First-principles data

| crystal | symmetry | case | functional | result | experiment |
|---|---|---|---|---|---|
| Ta-Mo compound Ta5Mo | Cmmm | - | MACE-MPA-0 (machine-learned potential) | ΔEf -0.06 eV per atom | - |
| C6Al2Cl10N2S4 | P-1 | - | DD-RSH-CAM | computed lowest direct bandgap 2.410 eV | - |
| C14H6Mn2O6 | P-1 | at 6 GPa | PBEsol+DMFT | computed band gap 2.34 eV | - |
| Ti-Fe-Ir-Rh compound Ti4Fe2IrRh | P4/mmm | - | PBEsol | average DOS within approximately ±0.2 eV of the Fermi level 0.779 states/eV per atom; electron spin polarization in an energy window around EF 43.52 %; maximum spin magnetic moment on a single atom 1.105 Bohr magnetons | - |
| W-Pt-Ag compound WPt4Ag3 | I4/mmm | - | PBEsol | C33 265.2 GPa; C44 90.34 GPa; Poisson's ratio (Voigt–Reuss–Hill average) 0.339; longitudinal wave speed cL in a polycrystal 4.217 km s⁻¹; polycrystalline shear wave velocity 2.084 km s⁻¹; elastic Debye temperature θD 278.6 K | - |
| Ta-Mo-Co-Pt compound TaMoCo5Pt | P4/mmm | - | r2SCAN+rVV10 | average volume per atom 12.1 A^3/atom | - |
| lanthanum yttrium arsenide LaY5As6 | C2/m | biaxially strained by -1% in the (010) plane | PBEsol | average DOS within approximately ±0.4 eV of the Fermi level 0.142 states/eV per atom; E_strained − E_unstrained 2.479 meV per atom; ⟨σ∥⟩ (tension positive) -1.637 GPa | - |
| monoclinic sodium nickel oxide | - | - | LDA | average volume per atom 9.3 A^3/atom | volume = 9.98 Å³/atom (diffraction) |
| C8H4As2 | P2_1/c | - | rVV10 | computed band gap 0.41 eV | - |
| YSO | Cm | - | r2SCAN+rVV10 | computed lowest direct bandgap 2.826 eV | - |
| Ca-Li-Ga compound CaLiGa3 | I-4m2 | - | PET-MAD-S 1.6 (machine-learned potential) | lowest zone-center optical phonon frequency (negative if imaginary) 90.62 cm-1 | - |
| indium selenide chloride (InSeCl) | P3m1 | - | r2SCAN+D3(BJ) | conduction-band effective mass 0.26 m_0 | - |
| Ge2Bi2Se5 | - | two-dimensional crystal, -0.5% equibiaxial in-plane strain | GW (G0W0@PBEsol) | computed band gap 0.95 eV | - |
| PdGa2Br4Cl2 | I4/mmm | - | PBEsol | ΔEf -0.52 eV per atom | - |
| TaNb2Co2Al7 | Cm | - | PBEsol | average DOS within approximately ±0.4 eV of the Fermi level 0.663 states/eV per atom | - |
| gillespite-type SrCrSi4O10 | - | - | HISS | bulk modulus 99 GPa | - |
| lanthanum lithium antimonide La3Li3Sb4 | I-43d | - | evGW@r2SCAN | computed band gap 0.45 eV | - |
| Ru-Ir-Cu-Al compound RuIrCu2Al2 | Fmm2 | - | r2SCAN-L | average volume per atom 13.7 A^3/atom | - |
| titanium monotelluride (TiTe) | Cmcm | - | AM05 | ΔEf -0.63 eV per atom | - |
| tungsten dioxide (WO2) | Fm-3m | - | PET-OMat-S (machine-learned potential) | bulk modulus 254 GPa | - |
| RbPbBi | P63mc | +3% biaxial strain in the (11-20) plane, other dimensions held | HSE06 | computed band gap 0.32 eV | - |
| W3ZrS6Te2 | Imm2 | - | r2SCAN+D3(BJ) | a-axis lattice constant 3.338 Å; b-axis lattice constant 25.92 Å; lattice constant c 5.807 Å; density ρ 7.208 g/cm³; average nearest-neighbour interatomic distance 2.478 Å; shortest Te–neighbor distance in the first coordination shell 2.728 Å | - |
| InGa5B2P8 | R3m | +1.6% uniaxial strain along [0001] | r2SCAN | E_strained − E_unstrained 2.994 meV per atom; stress along the uniaxial loading direction (positive for tension) 3.272 GPa | - |
| Mg4LaGe3 | P4/mmm | - | PET-OMat-S (machine-learned potential) | lowest zone-center optical phonon frequency (negative if imaginary) 66.25 cm-1 | - |
| NiPtTe10 | C2/m | +1% biaxial strain in the (001) plane | r2SCAN | average DOS within approximately ±0.4 eV of the Fermi level 0.390 states/eV per atom; E_strained − E_unstrained 1.629 meV per atom; ⟨σ∥⟩ (tension positive) 0.838 GPa | - |
| VW3Se8 | Pmm2 | -1.5% biaxial strain in the (010) plane | GFN1-xTB (tight binding) | average DOS within approximately ±0.4 eV of the Fermi level 0.427 states/eV per atom; E_strained − E_unstrained 4.116 meV per atom; ⟨σ∥⟩ (tension positive) -2.500 GPa | - |
| potassium neptunium telluride KNp2Te6 | Immm | biaxially strained by +2% in the (001) plane | HSE06 | computed band gap 0.00 eV | - |
| iron silicide Fe7Si | I4/mmm | - | LDA | magnetic moment 1.54 μ_B/atom | - |
| HgAl4As4S | R3m | in the HgGa4As4S lattice | r2SCAN | hole effective mass mh* harmonically averaged over directions 0.267 m_0 | - |
| BiO2 | I41/amd | - | PBEsol | average DOS within approximately ±0.2 eV of the Fermi level 0.251 states/eV per atom; modulus of rigidity (Hill average) 19.70 GPa; Hill-averaged Young's modulus 55.84 GPa; relative energy E_rel (reference: C2/c structure) 66.43 meV per atom; Poisson's ratio (Voigt–Reuss–Hill average) 0.417 | - |
| bismuthinite (Bi2S3) | Pnma | - | revTPSS | computed band gap 1.44 eV | band gap = 1.3 eV (direct) |
| zinc blende ZnPo | - | - | PBEsol+SOC | average volume per atom 31.5 A^3/atom | volume = 31.39 Å³/atom (diffraction) |